LiGaGe (space group P63mc), -1% biaxial strain in the (0001) plane / AM05 / atomic volume: 16.9 Å³ per atom; vs experiment: unstrained LiGaGe (P63mc): volume 17.07 Å³/atom (diffraction)
SnGe3O8 (space group Cmmm), +2.4% uniaxial strain along [010] / revPBE+D3(BJ) / electron effective mass: 0.19 mₑ